compound & symmetry & system & method & calculated bandgap energy [eV] & measured \\
\hline
intermetallic Ti4AuZn & P4/mmm & - & optB88-vdW & 0.00 & - \\
Pb4MgS5 (lead magnesium sulfide) & R-3m & on the lattice of Pb4CdS5 & HSE06 hybrid DFT & 0.94 & - \\
WCu2Ni & P4/mmm & on the lattice of WRu2Ni & r2SCAN meta-GGA & 0.00 & - \\
ThO2 & Fm-3m & at 9 GPa & HSE06 hybrid DFT & 6.21 & ThO2 (fluorite (cubic), Fm-3m) at ambient pressure: band gap = 5.4 eV (single crystal, spectroscopic ellipsometry) \\
Cu4BP & P4/mmm & on the lattice of Ni4BP & HSE06 hybrid DFT & 0.00 & - \\
CaRuRhP2 (calcium ruthenium rhodium phosphide) & I-4m2 & - & HSE03 & 0.00 & - \\
cadmium carbodiimide (CdCN2) & I-42d & +0.75% biaxial strain in the (100) plane & HISS & 4.46 & - \\
cubic Rb2GeF6 & Fm-3m & - & HSE06@PBE & 8.65 & - \\